When Mg2H2SiO5 in Imm2 is calculated with GGA-PBEsol, the formation energy is -2.34 eV atom⁻¹. We ran GGA-PBE on rock salt AlN and found that its Voigt–Reuss–Hill shear modulus is 216.0 GPa, its E_VRH is 504.8 GPa, its second-order elastic constant C11 is 428.4 GPa, its second-order elastic constant C12 is 166.4 GPa and its second-order elastic constant C44 is 302.1 GPa. Experimentally, AlN (P63mc) has a shear modulus of 127 GPa (ceramic, hot pressed, 1% porosity) and a Young's modulus of 350 GPa (typical value). When Hg2ZnS2Se in P3m1 (-2% uniaxial strain along [1-100]) is calculated with GGA-PBE (remark: without LO-TO splitting), the highest Γ-point phonon frequency is 274 cm⁻¹. When Ge2Si in C2/m (+1% biaxial strain in the (001) plane) is calculated with GGA-PBE, the lowest optical-branch frequency at the BZ center (negative for an imaginary mode) is 86.89 cm⁻¹. We ran GGA-PBE on CoNi2Cu2 in R3m (remark: doubtful: it includes the strain energy of another functional's geometry) and found that its formation energy is 0.06 eV atom⁻¹. We ran LDA on In2SeS in Pmn21 (at 6 GPa) and found that its computed band gap is 0.00 eV. When ordered W0.5Mo0.5STe in P-6m2 (+1.6% biaxial strain in the (0001) plane, other dimensions held) is calculated with rVV10, the avg. NN distance rNN is 2.624 Å, the shortest W nearest-neighbour distance is 2.749 Å and the longest W–X distance (X = first-shell neighbor) is 2.749 Å. When MnSbO4 in C2221 is calculated with PBE+U, the mean atomic volume is 13.0 A^3/atom. We ran GFN1-xTB (tight binding) on ordered GaP0.5As0.5 in R3m and found that its Voigt–Reuss–Hill shear modulus is 33.58 GPa, its E_VRH is 85.49 GPa, its second-order elastic constant C11 is 112.7 GPa, its second-order elastic constant C12 is 41.72 GPa, its second-order elastic constant C13 is 33.48 GPa and its second-order elastic constant C33 is 122.1 GPa. When Sr2TiNbO6 in P4/mmm is calculated with SevenNet-0 (machine-learned potential), the mean atomic volume is 13.0 A^3/atom. When SnSi3Ge4 in R3m (-2.4% biaxial strain in the (10-10) plane) is calculated with GFN1-xTB (tight binding), the computed band gap is 0.00 eV. When Sr2PdO3 in Immm (-0.75% biaxial strain in the (100) plane) is calculated with HSE06@PBE, the computed smallest direct gap is 2.326 eV. We ran PBE+D3(BJ) on ordered ZnSe0.5S0.5 in P-4m2 (+2% biaxial strain in the (001) plane) (remark: without LO-TO splitting) and found that its highest Γ-point phonon frequency is 284 cm⁻¹. We ran GGA-PBE on C in Cmcm and found that its mean atomic volume is 6.2 A^3/atom. In experiments on C (Fd-3m), the volume is 5.67 Å³/atom (diffraction). When a sheet of TaWTe4 (+2% biaxial strain in its plane) is calculated with GGA-PBEsol, the DOS near EF (about ±0.2 eV) is 0.660 states/eV per atom, the elastic strain energy is 7.320 meV atom⁻¹ and the average in-plane stress (tensile positive) is 1.583 N/m. We ran GGA-PBEsol on LiVF3 in P63/mmc (on the lattice of LiTaF3) and found that its total magnetic moment per atom is 0.60 μB per atom. When CuAlSi2N4 in I-4 is calculated with GGA-PBE, the mean atomic volume is 10.0 A^3/atom. We ran SevenNet-0+D3(BJ) (machine-learned potential) on PbAl2ZrO6 in R32 and found that its lowest optical-branch frequency at the BZ center (negative for an imaginary mode) is -221.2 cm⁻¹. We ran GGA-PBE on RbLiGe2Cl6 in P4/mmm (at 3 GPa) and found that its average electron effective mass is 0.08 m_0. When HfTaPd2Si4 in Pm (+1% biaxial strain in the (100) plane) is calculated with r²SCAN, the longest Pd–X distance (X = first-shell neighbor) is 2.898 Å and the out-of-plane strain normal to (100) is -0.796 %. We ran GGA-PBE on LiFeAs2O7 in C2 and found that its total magnetic moment per atom is 0.45 μB per atom. We ran GGA-PBE on NbC in P-6m2 and found that its mean atomic volume is 11.6 A^3/atom. Measurements on NbC (Fm-3m) find a volume of 11.16 Å³/atom (diffraction). When Co3TeO6 in R-3 is calculated with GGA-PBEsol, the mean atomic volume is 10.8 A^3/atom. In the lab, Co3TeO6 (C2/c) shows a volume of 11.28 Å³/atom (292 K, diffraction). When W2MoGeSi5 in Cm (+3% biaxial strain in the (100) plane, other dimensions held) is calculated with MACE-MPA-0 (machine-learned potential), the elastic strain energy is 45.40 meV atom⁻¹ and the average of the two in-plane principal stresses (tension taken as positive) is 15.94 GPa. We ran GGA-PBE on ordered InAl0.5Ga0.5O3 in R3 (remark: doubtful) and found that its hole conductivity effective mass (directional harmonic mean) is 1.637 m_0. We ran PBE+D3(BJ) on ZrTi2SnTe8 in C2/m (-1.5% uniaxial strain along [010]) and found that its longest Sn–X distance (X = first-shell neighbor) is 2.962 Å and its ⟨ε⊥⟩ is 0.508 %. When HfZr2VN4 in Pmm2 (spins ferromagnetic) is calculated with GGA-PBE, the total magnetic moment per atom is 0.18 μB per atom. When wurtzite HgTe in P63mc (started as wurtzite) is calculated with PBE+D3, the mean atomic volume is 35.4 A^3/atom. As measured, HgTe (F-43m) has a volume of 33.70 Å³/atom (diffraction). We ran r²SCAN on LaSO in Cmce (-2.25% biaxial strain in the (001) plane, other dimensions held) and found that its avg. NN distance rNN is 2.269 Å, its shortest La nearest-neighbour distance is 2.364 Å and its longest La–X distance (X = first-shell neighbor) is 2.402 Å. We ran HSE06+D3(BJ) on LaYTa2S8 in Cm and found that its computed band gap is 0.98 eV. When TaNbMoP3 in P3m1 is calculated with PET-MAD-S 1.6 (machine-learned potential), the mean atomic volume is 15.3 A^3/atom. When TiTaRuCo5 in Pmm2 is calculated with GGA-PBEsol, the DOS near EF (about ±0.2 eV) is 1.157 states/eV per atom.